At the r2SCAN level, intermetallic Ba$_4$Cu$_3$Ga (space group Pmm2) shows a permittivity at 633 nm (ε1) of -4.5 and a permittivity at 633 nm (ε2) of 15. According to r2SCAN, Y$_2$BaGeN$_4$ (space group Cmcm) has an electron mass (along a) of 0.22 m_e, an electron mass (along b) of 0.55 m_e and an electron mass (along c) of 1.3 m_e. At the r2SCAN level, intermetallic Ti$_2$PdPt$_2$ (space group P4/mbm) shows a permittivity at 633 nm (ε1) of 6.0 and a permittivity at 633 nm (ε2) of 22. According to r2SCAN, intermetallic CoIr$_3$ (space group C2/m) has a bulk modulus of 320 GPa. At the r2SCAN level, LaAu3Zn2 (space group Cmcm) shows an electrons per atom (filled shells, La 5d) of 2.3, a band centre from the Fermi level (filled shells, La 5d) of -2.68 eV, an electrons per atom (filled shells, La 4f) of 0.2, a band centre from the Fermi level (filled shells, La 4f) of -2.17 eV, an electrons per atom (filled shells, Au 5d) of 9.7 and a band centre from the Fermi level (filled shells, Au 5d) of -4.92 eV. At the r2SCAN level, intermetallic LaIr$_2$Ga$_5$ (space group Immm) shows an absorption of a small sphere in water (400 to 700 nm) of 17 μm²/μm³ and an absorption of a small sphere in water (700 to 1350 nm) of 6.0 μm²/μm³. At the r2SCAN level, intermetallic Ca$_3$IrSn$_3$ (space group C2/m) shows a volume of 26.7 Å³/atom. According to r2SCAN, Th7Os3 (space group P63mc) has a colour CIELAB (L*) of 83, a colour CIELAB (a*) of 0.00, a colour CIELAB (b*) of 4 and a colour CIELAB (C*) of 4. According to r2SCAN+rVV10, TlIn$_2$NpCl$_6$ (thallium indium neptunium chloride) (space group C2/m) has a sizes of spin moments (with spin-orbit coupling, Np) of 3.53 μB. At the r2SCAN level, RhSnRuO$_6$ (rhodium tin ruthenium oxide) (space group P4$_2$nm) shows an elastic constant (C11) of 288 GPa, an elastic constant (C12) of 212 GPa, an elastic constant (C13) of 179 GPa, an elastic constant (C33) of 493 GPa, an elastic constant (C44) of 103 GPa and an elastic constant (C66) of 213 GPa. According to r2SCAN + SOC, Mg2SnSiAs4 (space group I-4) has a valence split off energy of 0.29 eV, a valence spin splitting of 0.00 meV, a valence spin splitting coefficient α of 0.06 eV Å and a conduction spin splitting of 0.00 meV. At the r2SCAN level, ZrRuGe (zirconium ruthenium germanide) (space group Ima2) shows an elastic constant (C44) of 99.8 GPa, an elastic constant (C55) of 111 GPa and an elastic constant (C66) of 114 GPa. At the r2SCAN level, intermetallic PdPt$_2$Cu (space group Imma) shows a reflectance (450 nm) of 68 %, a reflectance (550 nm) of 72 %, a reflectance (633 nm) of 75 % and a reflectance (650 nm) of 75 %. According to r2SCAN, Sc (space group P63/mmc) has a volume of 25.0 Å³/atom. In experiments on Sc (Fm-3m), the volume is 23.41 Å³/atom (diffraction). At the r2SCAN+U level, Ni$_5$Se$_6$O$_{16}$H$_2$Cl$_4$ (space group C2/c) shows an effective density of valence states at 300 K of 2.6e+20 per cm³, a distance to the next valence band of its spin of 0.00 eV and a distance to the valence top of the other spin of 0.22 eV. According to r2SCAN, CoZnGe (cobalt zinc germanide) (space group P4/nmm) has a permittivity at 633 nm (ε1) of 2.2 and a permittivity at 633 nm (ε2) of 13. At the r2SCAN+rVV10 level, OsRbH$_2$Cl$_8$ (space group P-1) shows a distance to the next valence band of its spin of 0.00 eV. At the r2SCAN shifted to the HSE06 gap level, RbRhTeO6 (space group P312) shows a refractive index at long wavelengths of 2.16, an electronic permittivity of 4.66, a refractive index at 589 nm of 2.00, a birefringence at long wavelengths of 0.318, a birefringence at 589 nm of 0.963 and an onset of direct absorption at 1 per μm of 1.83 eV. At the r2SCAN level, intermetallic Ti$_2$VNi (space group P4/mmm) shows a plasma frequency of 2.84 eV, a rms Fermi velocity of 2.26 ×10⁵ m/s, a resistivity times mean free path of 16.1 ×10⁻¹⁶ Ω m², a lowest plasma frequency of 2.63 eV, a highest plasma frequency of 2.95 eV and a resistivity times mean free path along best axis of 14.8 ×10⁻¹⁶ Ω m². According to r2SCAN, Na$_2$Cu$_2$ThS$_4$ (sodium copper thorium sulfide) (space group C2/m) has a nearest neighbours (Cu–S) of 2.34 Å, a nearest neighbours (Th–S) of 2.78 Å and a nearest neighbours (Na–S) of 2.87 Å. At the r2SCAN level, EuAuIn4 (space group Cmcm) shows a sizes of spin moments (with spin-orbit coupling, Eu) of 6.83 μB. At the HSE06 level, C$_{26}$H$_{28}$CdN$_4$O$_8$ (space group P-1) shows a theoretical band gap of 3.68 eV. At the r2SCAN level, Sr2Pd3InGe4 (space group P-4m2) shows a permittivity at 633 nm (ε1) of -5.0 and a permittivity at 633 nm (ε2) of 13. At the r2SCAN level, intermetallic Ag$_4$ZnGa (space group Pmm2) shows a reflectance (450 nm) of 67 %, a reflectance (550 nm) of 71 %, a reflectance (633 nm) of 77 % and a reflectance (650 nm) of 77 %.